Computed values

When Ag$_{2}$CdGeS$_{4}$ (Pmn2$_{1}$) is calculated with r²SCAN+rVV10, the shear modulus is 15 GPa and the tensile modulus is 41 GPa.
When alpha-nickel molybdate (C2/m) is calculated with a search for hops corrected in HSE06 (with a learned potential, which alone relaxed some or all structures), the HSE06-calculated migration energy E$_{m}$ of Cu_i along the easiest route is 0.505 eV.
When a (100) slab of BaSrTi$_{2}$O$_{6}$ (BST50) (I4mm) is calculated with learned potential, on a structure that it relaxed and DFT didn't, the machine-learning force field (MLFF) adsorption energy ΔE$_{ads}$ of F at a geometry relaxed only with the MLFF is 0.477 eV.
We ran r2SCAN on a neutral oxygen monovacancy in kanonaite (MnAlSiO$_{5}$) (O-rich) and found that its E$_{f}$ is 4.2 eV.
We ran r2SCAN on TmSb (thulium antimonide) (Fm-3m) and found that its formation energy from the elements is -1.3 eV atom⁻¹.
We ran the study of a defect (r²SCAN, against HSE06's band edges, with one trapped carrier's self-interaction removed) on gallium at the tantalum position in K$_{4}$BaTa$_{6}$Si$_{4}$O$_{26}$ (Amm2) and found that its defect formation energy for a midgap Fermi level, minimized over the allowed atomic chemical potentials is 1.41 eV.
We ran r2SCAN on BaGe(AsO$_{4}$)$_{2}$ (C2/m) and found that its position of the hole polaron level relative to the valence band edge is 2.16 eV and its STH binding energy is 0.794 eV.
We ran r²SCAN+rVV10 on Na$_{2}$Ca$_{2}$(CO$_{3}$)$_{3}$ (Amm2) and found that its incompressibility is 72 GPa. Experiment gives it a bulk modulus of 56.6 GPa (single crystal, single-crystal X-ray diffraction to 14 GPa).
When WO$_{2}$F$_{2}$ (tungsten difluoride dioxide) (Pmc2$_{1}$) is calculated with HSE06, the calculated minimum vertical gap between the valence and conduction bands is 4.80 eV.
When ZnZrNb$_{2}$O$_{8}$ (C2/c) is calculated with r²SCAN+rVV10, the mass density is 5.88 g/cm³, the energy relative to competing phases is 2 meV per atom and the cohesive energy (E$_{coh}$) is 6.64 eV atom⁻¹.
When Hf$_{4}$CN (I4$_{1}$md) (temperature: 1600) is calculated with PET-MAD, by classical dynamics, the average linear CTE (300–1600 K, MD with a universal MLIP) is 8.0 10⁻⁶/K.
When Li$_{4}$ZrO$_{4}$ (lithium orthozirconate) (Cmcm) is calculated with DD-r²SCANH with spin-orbit coupling, the E$_{g}$^dir − E$_{g}$ (DD-r2SCANH) is 0.23 eV.
When BaSr2Y2Cu2PtO10 (Cm) is calculated with r²SCAN+rVV10, the conduction-band effective mass is 11.72 m₀.
When MgAl2Te4 (I-4) is calculated with r2SCAN, the lowest antisite pair formation energy is 0.46 eV.
When the (100) surface of Nd3Se4 (I-43d) is calculated with r²SCAN+rVV10, the E$_{surf}$ is 0.8 J/m2.
When Cd$_{7}$P$_{10}$ (Fdd2) is calculated with HSE06 with spin-orbit coupling where it matters, averaged at 300 K, over all directions, the HSE06 mean hole effective mass m$_{h}$* is 0.73 m₀.
We ran PBEsol on Hf4AlN2 (Cmcm) and found that its formation energy from the elements is -1.2 eV atom⁻¹.
We ran r²SCAN+rVV10 on an oxygen interstitial in BiIn$_{4}$Te$_{3}$ (I4/mmm) and found that its E$_{b}$ of one added O atom is 1.35 eV, its ΔV on adding one O atom is 12.5 Å³ and its total magnetic moment of the cell with one extra O atom relative to the pristine cell is 0.00 μ_B.
When Be$_{15}$AlSi$_{16}$As$_{32}$ (I-4) is calculated with r2SCAN, the formation energy from the elements is -0.3 eV atom⁻¹.
We ran r²SCAN+rVV10 on CaCdSe$_{2}$ (P-4m2) and found that its hole effective mass in the lightest direction is 2.56 m₀, its highest hole effective mass in any crystal direction is 5.47 m₀, its splitting between the spin-up and spin-down valence band maxima is 0.00 eV and its vertical energy spacing from the valence band edge to the next band below is 0.00 eV.
We ran r2SCAN on the Ni$_{13}$Zn$_{3}$ (111) surface (Amm2) and found that its E$_{surf}$ is 1.9 J/m2.
When FeCo$_{5}$ (P-3m1) is calculated with revTPSS, the magnetic moment per atom is 1.9 Bohr magnetons per atom.
We ran r²SCAN+rVV10 on the Sc$_{4}$As$_{3}$S (010) surface (Cmmm) and found that its E$_{surf}$ is 0.9 J/m2.
We ran r2SCAN on MgHg$_{2}$Se$_{2}$S (Cmc2$_{1}$) and found that its magnetic moment per atom is 0.0 Bohr magnetons per atom.